EAM (force field) gives Ti3Fe2Pd [P4/mmm] (+1% biaxial strain parallel to (001)) a volume of 15.0 Å³/atom.
r2SCAN+rVV10 predicts that VPt2S6 [P-3m1] has a volume of 18.5 Å³/atom.
DFT-LDA gives LaMnGe [P4/nmm] (uniaxially strained by +2% along [001]) a volume of 19.8 Å³/atom.
HSE06 hybrid DFT gives BaGd2Se3 [C2/m] (+0.8% biaxial strain parallel to (100)) a volume of 27.9 Å³/atom.
r2SCAN meta-GGA gives Ni2AuSn [F-43m] a volume of 14.8 Å³/atom.
PET-OMAD-S (machine-learned potential) gives TaZrAl4 [F-43m] a volume of 16.3 Å³/atom.
DFT-LDA gives Au3Cu2 [R-3m] a volume of 14.7 Å³/atom.
DFT (PBEsol) predicts that Cd5OTe4 [I-4m2] (-1.2% uniaxial strain along [001]) has a volume of 29.2 Å³/atom.
MACE-MPA-0 (machine-learned potential) predicts that Ca2Pd3AgSn4 [P-4m2] has a volume of 23.4 Å³/atom.
DFT (PBEsol) predicts that MoGa [R-3m] has a volume of 15.1 Å³/atom.
r2SCAN meta-GGA gives VCoNiSi3 [R3m] (+1.5% uniaxial strain along [1-100]) a volume of 13.1 Å³/atom.
r2SCAN meta-GGA gives RbZn4As3 [P4/mmm] a volume of 22.4 Å³/atom. As measured, it has a volume of 22.52 Å³/atom (200 K, diffraction).